| Formula | Symmetry | System | Theory | Remark | Result | experimental value |
|---|---|---|---|---|---|---|
| ordered Sn₀.₅Si₀.₅O₂ (010) surface | Cmmm | 9.7-Å-thick slab | GGA-PBEsol | - | electron affinity χ 5.71 eV | - |
| NaSrAs (101̄0) surface | P6̄2m | 20.2-Å-thick slab | PW91 | doubtful: it includes the strain energy of another functional's geometry | surface energy γ 0.66 J m-2 | - |
| KCl | Pm3̄m | - | GW (G0W0 from PBE) | - | calculated band gap E_g 8.20 eV | KCl (phase not stated): band gap 8.7 eV (crystal band edge) |
| CuAu-ordered AlGaN2 | P-4m2 | - | GGA-PBEsol | - | V/N 10.9 Å³/atom | - |
| PdNiInSb | - | (100) film, about 7 Å thick (on the ordered crystal's own axes), with Ga for the outermost In | GGA-PBEsol | - | DOS near E_F (about ±0.2 eV) 0.437 states/eV per atom | - |
| ZrSiO4 | I-4m2 | (100) surface, 5.6 Å film | HSE06@PBE | - | VBM depth below vacuum 7.12 eV | - |
| SrSe | Fm3̄m | neutral selenium-site vacancy (V_Se), 32-atom host supercell | DFT-LDA | doubtful | M_tot per cell 0.218 μ_B; maximum spin magnetic moment on a single atom 0.005 μ_B | - |
| In₂AlN₃ | - | (100)-oriented slab, roughly 10 angstroms thick, using the ordered phase's crystallographic axes, outermost indium atoms replaced by antimony | WC | - | electron affinity χ 2.98 eV | - |
| TaAsO (010) surface | P2₁/c | 8.4-Å-thick slab | r2SCAN meta-GGA | - | mean distance to the closest neighbouring atom 2.159 Å; film thickness measured between the outermost atomic centers 7.370 Å; separation of the closest pair of atoms 1.856 Å | - |
| InGa₂As₃ | Cm | (101̄0) biaxial strain ε = +0.8% (a {211} plane of the underlying cubic structure) | GGA-PBE | - | calculated E_LUMO − E_HOMO 0.020 eV | - |
| ordered SnS₀.₅Se₁.₅ | - | free-standing 2D crystal | HSE06 hybrid DFT | - | calculated band gap E_g 1.49 eV | - |
| TiWAl6 | P4/mmm | Hf substituting for Ti, 1 in 4 | GGA-PBE | - | ΔE_sub 0.24 eV | - |
| WMo3Se4Te4 | P3m1 | neutral Te vacancy (site 3 of 4), 36-atom cell | HSE06@PBE | - | calculated largest spacing between adjacent energy levels near the Fermi level 0.538 eV; calculated E_LUMO − E_HOMO 0.538 eV | - |
| W3MoS5Se3 | Cm | neutral S vacancy (site 3 of 5), 24-atom cell, from the pure elements | DFT-LDA | doubtful: it includes the strain energy of another functional's geometry | E_f 3.79 eV | - |
| zircon-type BTaO₄ (100) surface | - | 9.3-Å-thick slab | HSE06@PBE | - | calculated band gap E_g 4.91 eV | - |
| YCuAsP | P4/nmm | - | GGA-PBEsol | - | wavenumber of the lowest-lying optical phonon at the Brillouin zone centre (negative if imaginary) 76.17 cm^-1 | - |
| CuSnO₂ | P4mm | free-standing 2D crystal, 3-layer | PBE+D3 | doubtful: the k-mesh, or the interpolation on it, may be too coarse | electron work function 5.02 eV | - |
| Sc₃In₂GaN₆ | C2 | - | PET-OMat-S+D3(BJ) (machine-learned potential) | - | formation energy from the elements -1.00 eV atom⁻¹ | - |
| Li₃In | I4/mmm | - | GGA-PBE | - | DOS near E_F (about ±0.2 eV) 0.388 states/eV per atom; mean magnitude of the group velocity on the Fermi surface 7.851 10⁵ m/s | - |
| InGa2AlO6 | R3 | neutral Ga-on-Al antisite, 40-atom cell | r2SCAN meta-GGA | - | calculated largest spacing between adjacent energy levels near the Fermi level 3.315 eV; calculated E_LUMO − E_HOMO 3.315 eV | - |
| Na2HgO2 | - | (110) film, about 7 Å thick | GGA-PBE | - | VBM depth below vacuum 4.79 eV | - |
| RhF₃ | R3̄c | - | HSE06@PBE | - | calculated largest spacing between adjacent energy levels near the Fermi level 2.597 eV; calculated E_LUMO − E_HOMO 2.597 eV | - |
| Ca3PCl3 | Pm-3m | - | GGA-PBEsol | - | a 5.626 Å | a = 5.683 Å (diffraction) |
| BiInBr₆ | - | neutral antisite bismuth on the indium sublattice (Bi_In) in a sheet, in-plane strain ε_xx = ε_yy = +2.4%, 32 atoms per cell | HSE06 hybrid DFT | - | electron affinity χ 3.79 eV | - |
| KLaHf2O6 | Imm2 | (100) surface, 8.8 Å film | HSEsol | doubtful: the cells may differ in a second way, such as a distortion that only some of them made, so their differences needn't come from the stated change | calculated direct band gap 5.206 eV | - |
| CaNiZnP2 | I-4m2 | - | r2SCAN meta-GGA | - | formation energy from the elements -0.67 eV atom⁻¹ | - |
| PtAs | P6₃/mmc | - | r2SCAN meta-GGA | - | a 3.878 Å; lattice constant c 5.468 Å | - |
| ordered GaSe₀.₇₅S₀.₂₅ | P3m1 | - | DFT-LDA | - | calculated largest spacing between adjacent energy levels near the Fermi level 0.927 eV; calculated E_LUMO − E_HOMO 0.927 eV | - |
| W₂CoPtP₂ (100) surface | Pmn2₁ | 5.9-Å-thick slab | GGA-PBE | - | electron work function 4.94 eV | - |
| Mg2Al5 | I4/mmm | Cd substituting for Mg, 1 in 10 | MACE-MPA-0 (machine-learned potential) | - | ΔE_sub 0.18 eV | - |
| ordered PbTe₀.₅S₀.₅ | R3̄m | - | GGA-PBEsol | - | V/N 29.3 Å³/atom | - |
| Sc₈AlInN₁₀ | P1̄ | - | DFT-LDA | - | orientationally averaged effective hole mass (harmonic average) 0.461 m0 | - |